Crystal & Space group & System & Method & Result & experimental value \\
\hline
Cd$_7$WAs$_{16}$(101) surface & I222, #23 & - & r2SCAN+rVV10 & surface energy per unit area 0.56 J/m² & - \\
Sr$_4$O$_5$ & P4/mmm, #123 & - & r²SCAN & calculated energy band gap 2.89 eV & - \\
Ti$_2$ClF$_7$ & C2/c, #15 & - & r²SCAN & E$_f$ -3.39 eV/atom & - \\
Au$_2$ScCsSb$_2$ & P6$_3$/mmc, #194 & - & r²SCAN & E$_f$ -0.69 eV/atom & - \\
Zr5Pt2In4 & Pnma & neutral Zr vacancy & r²SCAN & net magnetic moment of the vacancy supercell relative to the pristine supercell 0.00 μB & - \\
CaZnMn2N4 & R3m & - & r²SCAN & maximum local magnetic moment 2.71 μB; magnetization 0.00 T; energy advantage of parallel spin alignment over the best alternative arrangement -3 meV per magnetic atom & - \\
Ca$_5$Si$_3$ & P6$_3$/mcm, #193 & - & r²SCAN & atomic volume 27.7 Å³/atom & Ca5Si3 (I4/mcm): volume = 27.13 Å³/atom (diffraction) \\
TiTl$_2$O$_3$(110) surface & Cmcm, #63 & - & r²SCAN & surface energy per unit area 0.17 J/m² & - \\
TcMgO$_4$F & C2/c, #15 & - & r2SCAN+rVV10 & E$_f$ -2.22 eV/atom & - \\
CuNi$_2$P$_2$ & Cmcm, #63 & - & r²SCAN & shear modulus of elasticity 49 GPa; elastic modulus 133 GPa & - \\
rubidium metavanadate & Pbcm, #57 & - & r²SCAN & calculated density 3.56 g/cm³; energy above the convex hull of competing phases -20 meV per atom; energy of cohesion 5.33 eV/atom & - \\
silicon(IV) oxide & C2, #5 & - & r²SCAN & net spin moment 0.00 μB per atom & - \\
In$_6$Rh$_3$Te(100) surface & Fmm2, #42 & - & r²SCAN & r2SCAN E$_{ads}$(CO$_2$, molecular) -0.16 eV & - \\
niobium(IV) carbide & P4/mmm, #123 & - & r²SCAN & atomic volume 11.6 Å³/atom & NbC (Fm-3m): volume = 11.16 Å³/atom (diffraction) \\
Ir$_2$W & Pnma, #62 & - & r²SCAN & charge-current spin polarization P$_j$ (majority spin positive) 0.00 %; lowest plasma frequency ω$_p$ along any direction 2.60 eV; largest principal plasma frequency 3.27 eV; electron mean free path–resistivity product λρ_0 30.5 10⁻¹⁶ Ω m²; best-axis ρλ product 23.4 10⁻¹⁶ Ω m²; (ρλ)_max (worst axis) 37.4 10⁻¹⁶ Ω m² & - \\
MnLiSe$_2$ & I$\bar{4}$2d, #122 & - & r²SCAN & atomic volume 23.8 Å³/atom & - \\
Ag6CrCl8 & I4/mmm & - & r²SCAN & calculated density 4.84 g/cm³; energy above the convex hull of competing phases 53 meV per atom; energy of cohesion 2.86 eV/atom & - \\
Ta3Nb2C5 & I4/mmm & - & RPBE & ΔE_H (RPBE) 0.15 eV & - \\
InScSe$_2$ & R$\bar{3}$m, #166 & - & HSE06 & calculated energy band gap 0.49 eV & - \\
ZrGeAs & P4/nmm & (001) surface & r²SCAN & work function Φ 5.09 eV & - \\
Ir$_{14}$Er$_6$CaSrSi$_{14}$ & P4mm, #99 & - & r²SCAN & bulk elastic modulus 109 GPa & - \\
ZrInCuSe$_2$S & Cmcm, #63 & - & HSE06 & calculated energy band gap 0.58 eV & - \\
HgCu$_2$GeSe$_3$S & Cm, #8 & - & HSE06 & net spin moment 0.00 μB per atom & - \\
GaOCl & Pca21 & (010) surface & r2SCAN+rVV10 & ionization potential (IP) 8.36 eV & - \\
In$_4$IrBa(101) surface & Pmma, #51 & - & r²SCAN & surface energy per unit area 0.85 J/m² & - \\
ScTi2Mo2Tc2 & R-3m & - & r²SCAN & net spin moment 0.00 μB per atom & - \\
rocksalt hafnium(IV) carbide & Fm$\bar{3}$m, #225 & species: O2 & r²SCAN & energy released on O$_2$ uptake 9.23 eV per molecule; O$_2$ mass uptake (step 1) 16.8 % & - \\
Nb$_3$BiO$_9$ & P2$_1$/m, #11 & - & HSE06 & atomic volume 12.9 Å³/atom & - \\
C3H10PO3N & P21 & - & r2SCAN+rVV10 & net spin moment 0.00 μB per atom & - \\
Cu$_{15}$Ti$_4$O & P$\bar{3}$, #147 & - & r²SCAN & maximum local magnetic moment 0.43 μB; magnetization 0.00 T; magnitude of the spin polarisation of the Fermi-level density of states 0.00 %; energy advantage of parallel spin alignment over the best alternative arrangement -10 meV per magnetic atom & - \\
ZnRh$_2$CaP(111) surface & P4/nmm, #129 & - & r²SCAN & surface energy per unit area 1.21 J/m² & - \\
Ti$_2$PbO$_6$ & Pbcn, #60 & - & r2SCAN+rVV10 & bulk elastic modulus 191 GPa & - \\